Cr5CsSe8 [C2/m], at 2 GPa
functional: r2SCAN
lattice constant a: 18.81 Å
lattice constant b: 3.660 Å
lattice constant c: 9.076 Å
density: 5.621 g/cm³
mean distance to the nearest neighbour: 2.568 Å
shortest distance from Cr to its first shell of neighbours: 2.467 Å

ordered Ta0.2Nb0.8Ru [P2/m]
functional: r2SCAN
lattice constant a: 6.944 Å
lattice constant b: 3.071 Å
lattice constant c: 7.460 Å
density: 11.12 g/cm³
mean distance to the nearest neighbour: 2.642 Å
β of the conventional cell: 96.51 °

ZnS [P3m1]
functional: r2SCAN
lattice constant a: 3.810 Å
lattice constant c: 74.69 Å
density: 4.135 g/cm³
mean distance to the nearest neighbour: 2.333 Å
shortest distance from Zn to another atom: 2.333 Å
expt.: ZnS (phase not stated): density = 4 g/cm³ (powder, typical pigment grade)

GaInS3 [Cmc21]
functional: r2SCAN+D3(BJ)
lattice constant a: 3.763 Å
lattice constant b: 19.20 Å
lattice constant c: 6.153 Å
density: 4.194 g/cm³
mean distance to the nearest neighbour: 2.327 Å
shortest distance from In to its first shell of neighbours: 2.543 Å
expt.: a = 3.811, b = 19.06, c = 6.194 Å (on the paper's own axes)

C5H5NO [P41212], at 6 GPa
functional: HSE06+D3
lattice constant a: 5.258 Å
lattice constant c: 12.81 Å
density: 1.784 g/cm³
mean distance to the nearest neighbour: 1.113 Å
shortest distance from C to its first shell of neighbours: 1.074 Å
longest distance from C to its first shell of neighbours: 1.080 Å
expt.: C5H5NO (P41212) at ambient pressure: a = 5.663, c = 13.645 Å (295 K, diffraction)

Bi4CrTe7 [C2/m], -1.6% biaxial strain in the (010) plane
functional: PBEsol
lattice constant a: 13.80 Å
lattice constant b: 4.378 Å
lattice constant c: 12.85 Å
density: 7.871 g/cm³
mean distance to the nearest neighbour: 2.920 Å
shortest distance from Te to its first shell of neighbours: 2.670 Å

In5La4S13 [Pbam]
functional: r2SCAN
lattice constant a: 11.91 Å
lattice constant b: 21.76 Å
lattice constant c: 4.034 Å
density: 4.912 g/cm³
mean distance to the nearest neighbour: 2.651 Å
expt.: a = 11.843, b = 21.393, c = 4.061 Å (diffraction, on the paper's own axes), density = 4.99 g/cm³ (Nd4In5S13 type, X-ray density, X-ray diffraction)

Al2CdZnCu4Te8 [Amm2], +0.5% biaxial strain in the (001) plane
functional: r2SCAN
lattice constant a: 8.575 Å
lattice constant b: 8.560 Å
lattice constant c: 12.16 Å
density: 5.608 g/cm³
mean distance to the nearest neighbour: 2.598 Å
shortest distance from Cd to its first shell of neighbours: 2.797 Å

WMoRb2Cl12 [R-3m]
functional: r2SCAN
lattice constant a: 9.502 Å
lattice constant c: 17.28 Å
density: 3.231 g/cm³
mean distance to the nearest neighbour: 2.471 Å
shortest distance from Cl to its first shell of neighbours: 2.313 Å
longest distance from Cl to its first shell of neighbours: 2.356 Å

Hg2TeS [P1], +3.6% uniaxial strain along [100]
functional: PBEsol
lattice constant a: 4.553 Å
lattice constant b: 7.413 Å
lattice constant c: 10.49 Å
density: 8.535 g/cm³
mean distance to the nearest neighbour: 2.536 Å
shortest distance from Hg to its first shell of neighbours: 2.413 Å

Hf2TaSe4Te2 [C2/m]
functional: r2SCAN+D3(BJ)
lattice constant a: 14.37 Å
lattice constant b: 3.723 Å
lattice constant c: 9.383 Å
density: 7.805 g/cm³
mean distance to the nearest neighbour: 2.664 Å
β of the conventional cell: 109.9 °

FeBaSbO6 [P312], spins ferromagnetic
functional: r2SCAN
lattice constant a: 5.133 Å
lattice constant c: 5.773 Å
density: 5.180 g/cm³
mean distance to the nearest neighbour: 1.969 Å

CuThPO [P4/nmm], -2% biaxial strain in the (110) plane
functional: r2SCAN
lattice constant a: 3.888 Å
lattice constant c: 8.140 Å
density: 9.251 g/cm³
mean distance to the nearest neighbour: 2.377 Å
shortest distance from P to its first shell of neighbours: 2.377 Å
longest distance from P to its first shell of neighbours: 2.377 Å
expt.: unstrained CuThPO (P4/nmm): a = 3.894 Å

SnHf2SSe5 [P3m1]
functional: r2SCAN+D3(BJ)
lattice constant a: 3.748 Å
lattice constant c: 18.52 Å
density: 6.652 g/cm³
mean distance to the nearest neighbour: 2.649 Å

SnIn3Ag12 [P4/mmm]
functional: r2SCAN
lattice constant a: 4.185 Å
lattice constant c: 16.88 Å
density: 9.870 g/cm³
mean distance to the nearest neighbour: 2.959 Å

CuPdCo4 [P-6]
functional: PBEsol
lattice constant a: 4.373 Å
lattice constant c: 4.109 Å
density: 9.898 g/cm³
mean distance to the nearest neighbour: 2.493 Å
shortest distance from Co to its first shell of neighbours: 2.475 Å
longest distance from Co to its first shell of neighbours: 2.624 Å

Ga5InTe3Se3 [Cm], +1% biaxial strain in the (001) plane
functional: r2SCAN+D3(BJ)
lattice constant a: 17.32 Å
lattice constant b: 4.009 Å
lattice constant c: 10.43 Å
density: 5.144 g/cm³
mean distance to the nearest neighbour: 2.514 Å
shortest distance from Te to its first shell of neighbours: 2.634 Å

ZnCo2W [P4/mmm], -2.4% biaxial strain in the (001) plane
functional: r2SCAN
lattice constant a: 2.637 Å
lattice constant c: 6.846 Å
density: 12.80 g/cm³
mean distance to the nearest neighbour: 2.511 Å
shortest distance from Zn to its first shell of neighbours: 2.490 Å
longest distance from Zn to its first shell of neighbours: 2.637 Å

NbS2 [P63/mmc], -2% uniaxial strain along [11-20]
functional: r2SCAN+D3(BJ)
lattice constant a: 3.350 Å
lattice constant c: 23.63 Å
density: 4.603 g/cm³
mean distance to the nearest neighbour: 2.463 Å
shortest distance from S to its first shell of neighbours: 2.461 Å
longest distance from S to its first shell of neighbours: 2.478 Å
expt.: unstrained NbS2 (rhombohedral, R3m): density = 4.4 g/cm³ (298 K)

Al2Co3 [R-3m], +0.8% uniaxial strain along [0001]
functional: r2SCAN
lattice constant a: 4.937 Å
lattice constant c: 18.32 Å
density: 5.946 g/cm³
mean distance to the nearest neighbour: 2.468 Å
shortest distance from Al to its first shell of neighbours: 2.468 Å
longest distance from Al to its first shell of neighbours: 2.611 Å

Ca2TiSnPN3 [Pm], -1.2% biaxial strain in the (001) plane
functional: HSE06
lattice constant a: 6.081 Å
lattice constant b: 3.249 Å
lattice constant c: 6.335 Å
density: 4.541 g/cm³
mean distance to the nearest neighbour: 2.175 Å
shortest distance from Ca to its first shell of neighbours: 2.391 Å

PdZrSi [Pnma], at 4 GPa
functional: r2SCAN
lattice constant a: 6.582 Å
lattice constant b: 3.871 Å
lattice constant c: 7.561 Å
density: 7.784 g/cm³
mean distance to the nearest neighbour: 2.559 Å
shortest distance from Si to its first shell of neighbours: 2.468 Å
expt.: PdZrSi (Pnma): a = 6.59, b = 3.89, c = 7.57 Å (quoted from experiment, on the paper's own axes)

Mg3BeS2Se2 [R3m]
functional: HSE06
lattice constant a: 3.944 Å
lattice constant c: 39.49 Å
density: 2.847 g/cm³
mean distance to the nearest neighbour: 2.376 Å
shortest distance from Mg to its first shell of neighbours: 2.432 Å
longest distance from Mg to its first shell of neighbours: 2.547 Å

ErLiS2 [R-3m]
functional: PBEsol
lattice constant a: 3.855 Å
lattice constant c: 17.92 Å
density: 5.148 g/cm³
mean distance to the nearest neighbour: 2.678 Å
expt.: a = 3.875, c = 18.63 Å (α-NaFeO2 type, X-ray diffraction)

PdGe2 [Cmce], +4.5% uniaxial strain along [001]
functional: r2SCAN
lattice constant a: 11.45 Å
lattice constant b: 5.916 Å
lattice constant c: 6.251 Å
density: 7.894 g/cm³
mean distance to the nearest neighbour: 2.598 Å
shortest distance from Ge to its first shell of neighbours: 2.585 Å

epsilon-Ti2N
functional: r2SCAN
lattice constant a: 4.935 Å
lattice constant c: 3.023 Å
density: 4.950 g/cm³
mean distance to the nearest neighbour: 2.072 Å
shortest distance from N to its first shell of neighbours: 2.072 Å
longest distance from N to its first shell of neighbours: 2.073 Å
expt.: a = 4.945, c = 3.034 Å (rutile), density = 4.91 g/cm³ (X-ray density)

Sc3ZnO [Cmcm]
functional: r2SCAN
lattice constant a: 3.327 Å
lattice constant b: 11.44 Å
lattice constant c: 8.725 Å
density: 4.324 g/cm³
mean distance to the nearest neighbour: 2.357 Å

NiNb7 [R-3m]
functional: r2SCAN
lattice constant a: 9.245 Å
lattice constant c: 11.10 Å
density: 8.600 g/cm³
mean distance to the nearest neighbour: 2.750 Å
shortest distance from Nb to its first shell of neighbours: 2.683 Å
longest distance from Nb to its first shell of neighbours: 3.272 Å

SrSbS4 [P-1]
functional: r2SCAN
lattice constant a: 5.563 Å
lattice constant b: 6.984 Å
lattice constant c: 8.451 Å
density: 3.602 g/cm³
mean distance to the nearest neighbour: 2.427 Å
shortest distance from S to its first shell of neighbours: 2.075 Å

CaGeO3 wollastonite, +1.6% biaxial strain in the (001) plane
functional: r2SCAN
lattice constant a: 7.437 Å
lattice constant b: 7.679 Å
lattice constant c: 8.062 Å
density: 3.594 g/cm³
mean distance to the nearest neighbour: 1.863 Å
shortest distance from Ge to its first shell of neighbours: 1.711 Å
expt.: CaGeO3 (P-1): a = 7.292 Å (crystal structure refinement, on the paper's own axes); unstrained CaGeO3 (wollastonite type, P-1): density = 3.75 g/cm³

La2Pt8P [Amm2], +0.8% uniaxial strain along [100]
functional: r2SCAN
lattice constant a: 4.314 Å
lattice constant b: 17.54 Å
lattice constant c: 5.434 Å
density: 15.10 g/cm³
mean distance to the nearest neighbour: 2.568 Å
shortest distance from P to its first shell of neighbours: 2.226 Å

PtHf3S4Te4 [P2/m]
functional: r2SCAN+D3(BJ)
lattice constant a: 6.634 Å
lattice constant b: 3.748 Å
lattice constant c: 12.76 Å
density: 7.170 g/cm³
mean distance to the nearest neighbour: 2.620 Å
β of the conventional cell: 92.30 °